Calculations on K2InBr4Cl (I4mm) with HSE06 yield a cell volume per atom of 37.2 Å³/atom.

Calculations on PbAg2GeO4 (I222) (at 12 GPa) with r²SCAN yield a cell volume per atom of 13.4 Å³/atom.

With optPBE-vdW, we obtain for Ca6Mg2CN (P4/mmm) (at 1 GPa) a cell volume per atom of 25.7 Å³/atom.

Calculations on Ta7Pt6 (#166) (-1% uniaxial strain along [11-20]) with EAM (force field) yield a cell volume per atom of 17.3 Å³/atom.

With HISS, we obtain for Sr2Ni2SnSi3 (Cm) (+0.75% uniaxial strain along [100]) a cell volume per atom of 19.5 Å³/atom.

Calculations on Ba4Ni (#43) (+1% biaxial strain in the (001) plane) with PET-OMat-S (machine-learned potential) yield a cell volume per atom of 52.1 Å³/atom.

With PBEsol, we obtain for ScB3N4 (#38) (Imm2 order) a cell volume per atom of 8.0 Å³/atom.

With PBEsol, we obtain for CaCo3V4O12 (Im-3) (remark: doubtful) a cell volume per atom of 9.4 Å³/atom.

Calculations on MnFeCo3PtNi2 (#10) (+3.6% biaxial strain in the (001) plane) with PBEsol yield a cell volume per atom of 11.9 Å³/atom.

With vdW-DF3-opt2, we obtain for SrPbGe2O6 (Fm-3m) (+0.75% uniaxial strain along [111]) a cell volume per atom of 11.4 Å³/atom.

Experiment gives Pu2O2S (P-3m1) a volume of 18.13 Å³/atom (diffraction). With HSE12s, we obtain for Pu2O2S (#164) a cell volume per atom of 18.3 Å³/atom.

Calculations on HfCo2NiSi5 (#156) (-1.6% uniaxial strain along [0001]) with MACE-MPA-0 (machine-learned potential) yield a cell volume per atom of 14.1 Å³/atom.

Measurements on C10H8N2S2 (P21/c) at ambient pressure find a volume of 10.94 Å³/atom (153 K, diffraction). Calculations on C10H8N2S2 (#14) (at 4.5 GPa) with r2SCAN+D3(BJ) yield a cell volume per atom of 8.7 Å³/atom.

Calculations on Ti6IrCo (I4/mmm) with PBEsol yield a cell volume per atom of 15.0 Å³/atom.

Experiment gives unstrained CaTiO3 (I4/mcm) a volume of 11.76 Å³/atom (298 K, diffraction). With PBEsol, we obtain for tetragonal CaTiO3 (-0.75% uniaxial strain along [110]) a cell volume per atom of 11.0 Å³/atom.

With MACE-MPA-0 (machine-learned potential), we obtain for Pb3GeSe4 (#139) a cell volume per atom of 28.5 Å³/atom.

With PBEsol, we obtain for Ba6Zn2GaIn3 (#71) a cell volume per atom of 34.3 Å³/atom.

Calculations on TiVO4 (I-4m2) (-1.5% biaxial strain in the (001) plane) with PBEsol yield a cell volume per atom of 10.9 Å³/atom.

With SevenNet-0 (machine-learned potential), we obtain for Co3Pt (#187) a cell volume per atom of 12.4 Å³/atom.

With PET-MAD-S 1.6 (machine-learned potential), we obtain for Ru2Ni6Si3Ge (#6) (-1% biaxial strain in the (100) plane) a cell volume per atom of 11.6 Å³/atom.

Calculations on CoPt2Ni3Si6 (#99) (+0.5% uniaxial strain along [110]) with PBEsol yield a cell volume per atom of 12.4 Å³/atom.

Calculations on InGa3Al4P8 (#160) with HSE06 yield a cell volume per atom of 21.0 Å³/atom.

With r²SCAN, we obtain for In3GaS4Te2 (#8) (at 4.5 GPa) a cell volume per atom of 25.8 Å³/atom.

Calculations on CoPd2Ni9 (#123) with MACE-MPA-0 (machine-learned potential) yield a cell volume per atom of 11.8 Å³/atom.

Calculations on Ge2Sn2STe3 (#123) with vdW-DF2 yield a cell volume per atom of 32.1 Å³/atom.

With SevenNet-l3i5 (machine-learned potential), we obtain for FeCo3 (#139) a cell volume per atom of 10.8 Å³/atom.

With HSE06, we obtain for MgCdSeTe (#160) (-2% biaxial strain in the (10-10) plane) a cell volume per atom of 30.2 Å³/atom.

With SevenNet-0 (machine-learned potential), we obtain for FeIr3Ga2 (P4/mmm) (+2% biaxial strain in the (110) plane) a cell volume per atom of 14.3 Å³/atom.

Calculations on MoCo4Pt (#216) with EAM (force field) yield a cell volume per atom of 12.6 Å³/atom.

Experimentally, ScB12 (Fm-3m) at ambient pressure has a volume of 7.80 Å³/atom (diffraction). With BEEF-vdW, we obtain for cubic ScB12 (at 3 GPa) a cell volume per atom of 7.7 Å³/atom.

Calculations on Li5PO5 (#12) with LDA yield a cell volume per atom of 7.8 Å³/atom.

In experiments on Cu3Sn (Cmcm) at ambient pressure, the volume is 14.29 Å³/atom (293 K, diffraction). Calculations on γ-Cu3Sn (#225) (at 4 GPa) with MACE-MPA-0 (machine-learned potential) yield a cell volume per atom of 14.0 Å³/atom.